DFT (r2SCAN) run on Ga2AlSb3 in Cm, no. 8 finished: a-axis lattice constant = 22.58 Å, unit cell dimension b = 4.354 Å, c-axis lattice parameter = 7.528 Å, conventional unit-cell parameter β = 109.4 degrees
DFT (PBEsol) run on L12 Fe3Pt in Pm-3m, no. 221, (111) face, 4.2 Å thin film finished: N(E) within ~0.2 eV of EF = 1.280 states/eV per atom, spin polarization near the Fermi level = -63.73 %, maximum local spin moment = 2.777 Bohr magnetons
DFT-LDA run on C40 NbSi2 in P6222, (0001) surface, 10.9 Å film finished: N(E) within ~0.2 eV of EF = 0.760 states/eV per atom
DFT (PBEsol) run on FePt in R-3m, (11-20) surface, 6.7 Å film finished: N(E) within ~0.2 eV of EF = 0.989 states/eV per atom, spin polarization near the Fermi level = -46.07 %, maximum local spin moment = 3.084 Bohr magnetons
hybrid DFT (HSE06) run on defect chalcopyrite zinc indium selenide, tin at the indium position (site 2 of 2), -1% (001) epitaxial strain, dopant fraction 1/10 (remark: doubtful) finished: net spin magnetisation per cell = 1 Bohr magnetons
DFT (PBEsol) run on ordered AlAs0.5Sb0.5 in R3m, no. 160 finished: electron band mass = 0.10 m_e
DFT (PBE) run on CdIn in Cmmm, no. 65, (010) face, 18.9 Å thin film finished: E_surf = 0.35 J/m²
DFT-LDA run on magnesium metavanadate in C2/m, no. 12 (remark: doubtful: it includes the strain energy of another functional's geometry) finished: enthalpy of formation = -2.74 eV/atom [observed: formation enthalpy = -526.19 kcal/mol (298 K)]
revPBE run on ordered InP0.5As0.5 in P3m1, no. 156, (11-20) face, 6.3 Å thin film finished: calculated band gap = 1.19 eV
PBE+D3(BJ) run on bismuth antimonide in R3m, no. 160, (11-20) face, 11.0 Å thin film (remark: doubtful: it includes the strain energy of another functional's geometry) finished: E_surf = 0.62 J/m²
DFT (PBE) run on WC-type niobium nitride, (11-20) face, 8.9 Å thin film finished: work function = 4.08 eV [observed: NbN (phase not stated): work function = 3.92 eV]
DFT (PBEsol) run on K3Ta2NbO9 in P4/mmm, no. 123, neutral tantalum vacancy, supercell size: 30 atoms (remark: doubtful: the moment doesn't fit the electron count, so bands are partly filled on this k-mesh) finished: net spin magnetisation per cell = 0.824 Bohr magnetons, maximum local spin moment = 0.259 Bohr magnetons
DFT (PBEsol) run on Mg2Be4P3N in Cm, no. 8 finished: average distance from N to its 4 nearest neighbors = 1.844 Å, average distance from P to its 4 nearest neighbors = 2.195 Å
DFT (PBEsol) run on Ti2CN in R-3m, no. 166, lead at the titanium position (next to 6 C), with 6.25% lead finished: N(E) within ~0.4 eV of EF = 0.312 states/eV per atom
DFT (PBE) run on GaAl4PAs4 in R3m, no. 160, (11-20) face, 4.0 Å thin film finished: E_surf = 0.56 J/m²
WC run on GaBSb2 in R3m, no. 160, (11-20) face, 4.0 Å thin film finished: E_vac − E_VBM = 4.91 eV
SevenNet-l3i5 (machine-learned potential) run on Cs2PtC2 in P-3m1 finished: enthalpy of formation = -0.13 eV/atom
PET-MAD-S 1.6 (machine-learned potential) run on In3GaN3As in Pm, no. 6 finished: enthalpy of formation = -0.04 eV/atom
PET-MAD-S 1.6 (machine-learned potential) run on ordered Mg0.5Zn0.5 in Amm2, no. 38 finished: V/N = 18.0 A^3/atom
PET-OMat-S (machine-learned potential) run on Co3Pt2Ni3 in Pmmm, no. 47, ruthenium at the cobalt position (next to 2 Co, 6 Ni and 4 Pt), substitution level 1/12 finished: ΔE_sub = 0.62 eV
DFT (r2SCAN) run on NaGaTe2 in I4/mcm, no. 140, (101) face, 10.4 Å thin film finished: E_vac − E_VBM = 5.16 eV
DFT (PBEsol) run on In3GaAs2Sb2 in Cm, (010) surface, 6.6 Å film finished: E_vac − E_VBM = 4.76 eV
r2SCAN+D4 run on InGaAlP3 in P3m1, no. 156, magnesium at the indium position, +1% biaxial strain in the (0001) plane (indexed on the ordered cell), 1 in 4 (remark: doubtful) finished: net spin magnetisation per cell = 0.443 Bohr magnetons, maximum local spin moment = 0.054 Bohr magnetons
SCAN run on LaRh3B2 in P6/mmm, neutral La vacancy, 36-atom cell finished: N(E) within ~0.4 eV of EF = 0.397 states/eV per atom
DFT (PBEsol) run on Ba2CaNBi in P4/mmm, no. 123 finished: V/N = 30.2 A^3/atom
DFT (PBE) run on gamma-alane, (010) face, 11.0 Å thin film finished: calculated smallest direct gap = 2.953 eV [observed: bulk AlH3 (R-3c): optical gap = 3.72 eV (powder, UV-vis diffuse reflectance absorption edge)]
PET-OMAD-S (machine-learned potential) run on Nb3Te4 in P63/m, (0001) surface, 9.1 Å film finished: E_surf = 0.89 J/m²
DFT (r2SCAN) run on PdPb2 in I4/mcm, no. 140, copper at the palladium position, substitution level 1/8 (remark: doubtful: it includes the strain energy of another functional's geometry) finished: ΔE_sub = 0.90 eV
PBE+D3(BJ) run on Li3SbTe4 in P-43m, no. 215, neutral tellurium-on-antimony antisite, supercell size: 32 atoms, reference: pure elements (remark: doubtful: it includes the strain energy of another functional's geometry) finished: formation energy E_f = 1.10 eV
DFT (PBEsol) run on Ru2Pt in Immm, no. 71, neutral ruthenium-on-platinum antisite, supercell size: 27 atoms finished: avg. 1NN radial relaxation around the defect (+ outward, − inward) = -0.036 Å, largest displacement magnitude among host-lattice atoms = 0.043 Å
DFT (PBE) run on vacancy-ordered double perovskite cesium tin(IV) chloride, (111) face, 18.6 Å thin film finished: E_vac − E_CBM = 4.20 eV
DFT (PBE) run on Tl3ClBr2 in P-6m2, neutral Tl interstitial, under -2.4% of biaxial strain in the (0001) plane (on the ordered crystal's own axes), 24-atom cell finished: calculated largest eigenvalue gap in the neighborhood of the Fermi level = 0.822 eV, calculated HOMO-LUMO gap = 0.000 eV